According to PET-OMAD-S+D3(BJ) (machine-learned potential), ordered Hg$_{0.5}$Cd$_{0.5}$Se (P3m1) (under +3% shear between [1$\bar{1}$00] and [0001]) has an energy relative to the unstrained structure of 0.804 meV per atom and a shear stress of 0.317 GPa.
At the DFT (PBEsol) level, delta′-NbN shows an average DOS within approximately ±0.2 eV of the Fermi level of 0.207 states/eV per atom and an average band velocity magnitude at E$_{F}$ of 4.518 10⁵ m/s.
At the DFT (PBEsol) level, HFeO2 (Pmn21) (+1.6% biaxial strain in the (001) plane) shows a volume per atom of 7.0 Å³/atom. Measurements on unstrained HFeO2 (Cmc21) find a volume of 9.32 Å³/atom (diffraction).
According to DFT (PBEsol), zinc indium oxide (Zn$_{3}$In$_{2}$O$_{6}$) (R3m) has a formation enthalpy of -1.50 eV per atom.
According to DFT (PBEsol), magnesium zinc oxide (Mg$_{5}$ZnO$_{6}$) (P31m) (P = 15 GPa) (remark: without LO-TO splitting) has a highest Γ-point phonon frequency of 631 cm-1.
At the MACE-MPA-0 (machine-learned potential) level, the Co-Pd compound Co$_{5}$Pd (P$\bar{3}$m1) (under uniaxial strain of -2.4% in the [1$\bar{1}$00] direction, other dimensions fixed) shows an energy relative to the unstrained structure of 6.853 meV per atom and a tension-positive uniaxial stress of -7.927 GPa.
At the DFT (PBE) level, LuPtNiSi2 (I4mm) shows an average DOS within approximately ±0.2 eV of the Fermi level of 0.415 states/eV per atom.
According to DFT-LDA, rhenium nickel phosphide (ReNiP) (Pnma) has a calculated electronic band gap of 0.00 eV.
According to PBE+D3(BJ), KLiTe2 (P63/mmc) (at 2 GPa) has a calculated electronic band gap of 0.00 eV.
At the PBE+D3(BJ) level, P2Se3 (Pnma) shows a hole effective mass m$_{h}$* harmonically averaged over directions of 0.283 mₑ.
According to PET-OMat-S (machine-learned potential), the Fe-Ni compound Fe$_{4}$Ni (C2/m) ((100) plane strained biaxially by -1.5%) has an energy relative to the unstrained structure of 3.922 meV per atom and a direction-averaged in-plane stress σ$_{ip}$ (positive for tension) of -3.688 GPa.
According to DFT (PBEsol), hafnium cobalt nickel silicide (Hf$_{2}$CoNiSi$_{2}$) (R3m) (+1% strain applied along the [0001] axis) has a volume per atom of 15.7 Å³/atom.
At the DFT-LDA level, potassium molybdenum oxide (KMo$_{2}$O$_{4}$) (Fd$\bar{3}$m) (remark: not the ground state; doubtful) shows an average DOS within approximately ±0.4 eV of the Fermi level of 1.062 states/eV per atom and a spin polarisation of the electronic states near the Fermi level of 24.82 %.
According to HSE06@PBE, LiTaO3 (R-3c) has a calculated electronic band gap of 5.17 eV. In experiments on LiTaO3 (R3c), the band gap is 4.7 eV.
According to non-SCC DFTB (tight binding), SiO$_{2}$ (I$\bar{4}$) ((110) plane strained biaxially by +0.75%) has a volume per atom of 15.1 Å³/atom. Experimentally, unstrained SiO2 (P3221) has a volume of 12.56 Å³/atom (diffraction).
According to rev-vdW-DF2, NiCoGeSi (Pmm2) (-3% (100) biaxial strain, out-of-plane dimension fixed) (remark: doubtful: it relaxed to a cell whose proportions differ from the given one's by over 8%) has an average DOS within approximately ±0.2 eV of the Fermi level of 0.552 states/eV per atom, an average band velocity magnitude at E$_{F}$ of 3.102 10⁵ m/s, an energy relative to the unstrained structure of 27.95 meV per atom and a direction-averaged in-plane stress σ$_{ip}$ (positive for tension) of -13.14 GPa.
According to r2SCAN meta-GGA, strontium tin antimonide (SrSn$_{2}$Sb$_{2}$) (P$\bar{3}$m1) (in the SrZn$_{2}$Sb$_{2}$ lattice) has a calculated electronic band gap of 0.00 eV.
According to MACE-MPA-0 (machine-learned potential), AuSbSSe (R3m) (at 1 GPa) has a volume per atom of 29.0 Å³/atom.
According to DFT-LDA, ordered Mg$_{0.5}$Cd$_{0.5}$F$_{2}$ (Cmmm) has a calculated electronic band gap of 4.02 eV.
According to PET-OMat-S (machine-learned potential), the Ag-Ni-In-Bi compound AgNi$_{3}$InBi (P$\bar{6}$m2) has a formation enthalpy of 0.23 eV per atom.
According to PET-OMat-S (machine-learned potential), rhenium tin carbide (Re$_{3}$SnC) (Pm$\bar{3}$m) has a formation enthalpy of 0.48 eV per atom.
At the PET-OMAD-S (machine-learned potential) level, the Ba-In-Bi compound Ba$_{2}$InBi (Amm2) (under +2.4% shear between [100] and [001]) shows an energy relative to the unstrained structure of 0.515 meV per atom and a shear stress of 0.172 GPa.
According to DFT-LDA, lead zirconium titanium oxide (Pb$_{3}$ZrTi$_{2}$O$_{9}$) (Cm) has a volume per atom of 12.7 Å³/atom.
According to DFT (PBEsol), a 2D form of ordered In$_{0.5}$Ga$_{0.5}$Se (in-plane strain: -0.75%, biaxial) has a lowest zone-center optical phonon frequency (negative if imaginary) of 44.31 cm-1.
At the HSE06@PBE level, GeCO$_{4}$ (C2) shows a calculated minimum direct band gap of 4.444 eV.
According to r2SCAN meta-GGA, strontium iron tantalum oxide (Sr$_{2}$FeTaO$_{6}$) (P4/mmm) (+1% strain applied along the [100] axis) has a c-axis length of 8.076 Å, a volumetric mass density of 6.604 g cm⁻³, a mean nearest-neighbor separation of 2.109 Å, a shortest bond length from O to its first coordination sphere of 1.954 Å, a maximum first-shell bond length around oxygen of 2.084 Å and a mean ε$_{trans}$ of -0.240 %.
At the rVV10 level, B2NAs (C2/m) (on the lattice of B2NP) shows an average DOS within approximately ±0.2 eV of the Fermi level of 0.298 states/eV per atom.
At the PET-OMat-S (machine-learned potential) level, FeLiPO$_{4}$ (Pnma) ((001) plane strained biaxially by -2%) (remark: not the ground state) shows an energy relative to the unstrained structure of 5.241 meV per atom and a direction-averaged in-plane stress σ$_{ip}$ (positive for tension) of -3.987 GPa.
According to EAM (force field), awaruite (Ni$_{3}$Fe) has a Voigt–Reuss–Hill shear modulus of 69.89 GPa, an E$_{Hill}$ of 182.9 GPa, a C$_{11}$ of 202.1 GPa, a C$_{12}$ of 137.8 GPa, a C$_{44}$ of 116.8 GPa and a ν$_{H}$ of 0.308. Experimentally, Ni3Fe (Pm-3m) has a C11 of 246 GPa (298 K), a C12 of 148 GPa (298 K) and a C44 of 124 GPa (298 K).
At the DFT-LDA level, magnesium cadmium zinc oxide (Mg$_{4}$CdZnO$_{6}$) (P$\bar{3}$m1) (-2% strain applied along the [11$\bar{2}$0] axis) shows a calculated minimum direct band gap of 1.969 eV.
At the MACE-MPA-0+D3(BJ) (machine-learned potential) level, cadmium aluminum tin oxide (CdAl$_{2}$SnO$_{6}$) (P$\bar{3}$m1) shows a Voigt–Reuss–Hill shear modulus of 50.58 GPa, an E$_{Hill}$ of 133.0 GPa, a C$_{11}$ of 254.4 GPa, a C$_{12}$ of 118.1 GPa, a C$_{13}$ of 105.0 GPa and a C$_{33}$ of 99.10 GPa.
At the DFT-LDA level, Nb$_{3}$Ta$_{2}$C$_{2}$N$_{3}$ (Amm2) ((001) plane strained biaxially by -1%) shows a volume per atom of 10.6 Å³/atom.